## ordered GeS$_{0.25}$Se$_{0.75}$ (P2$_1$/m, no. 11), two-dimensional (2D) nanosheet, N = 3 layers
r2SCAN+rVV10 results
reciprocal of the direction-averaged inverse hole effective mass: 1.530 m₀

## B2 YbIn, neutral helium interstitial, supercell size: 32 atoms, reference: pure elements
PBEsol results
E$_f$: 1.64 eV

## GeCu$_2$O$_4$ (C2/c, no. 15), iron at the copper position, 1 out of 8
HSE06 results
theoretical HOMO-LUMO energy gap ΔE$_{HL}$: 1.208 eV
total magnetic moment per cell: 3 Bohr magnetons
largest single-site spin moment (m$_{max}$): 3.534 Bohr magnetons

## ZrCuAl (P$\bar{6}$2m, no. 189), (10$\bar{1}$0) face, slab thickness = 17.0 Å
HSEsol results
DOS within ~0.2 eV of E$_F$: 0.516 states/eV per atom

## FeCr$_2$Se$_4$ (C2/m, no. 12), (010) face, slab thickness = 3.6 Å
HSE06 results
total magnetic moment per atom: 1.43 μ_B/atom

## Ti$_2$Ta$_2$Nb$_2$C$_3$ (C2/m, no. 12), (001) face, slab thickness = 14.5 Å
r²SCAN results
theoretical band gap: 0.00 eV

## kotulskite (PdTe) (P63/mmc), (11-20) surface, 10.4 Å film
HSE12s results
theoretical band gap: 0.00 eV
measured: bulk PdTe (P63/mmc): band gap = 0 eV (a metal, no gap)

## Fe$_2$CoPtB$_2$ (Fmm2, no. 42), (110) face, slab thickness = 5.5 Å
r²SCAN results
total magnetic moment per atom: 1.13 μ_B/atom

## Cs$_2$RbGaF$_6$ (Fm$\bar{3}$m, no. 225), oxygen at the fluorine position, 1 out of 18
r²SCAN results
length of lattice vector a: 9.169 Å
mean separation between the doped site and its nearest neighbour (NN): 1.930 Å
ΔV$_{atom}$/V$_{atom}$: 0.474 %

## niobium oxide dibromide (NbOBr$_2$) (C2, no. 5), two-dimensional (2D) nanosheet, N = 2 layers
r2SCAN+D3(BJ) results
electron affinity (EA): 4.83 eV

## TiAgAl$_2$ (P4mm, no. 99), neutral aluminum vacancy defect (next to 8 Al and 4 Ti), supercell size: 32 atoms, reference: pure elements
HSE06 results
remark: doubtful: it includes the strain energy of another functional's geometry
E$_f$: 1.81 eV

## Sc$_8$C$_3$Se$_3$O (R$\bar{3}$m, no. 166)
HSE06 results
DOS within ~0.4 eV of E$_F$: 0.293 states/eV per atom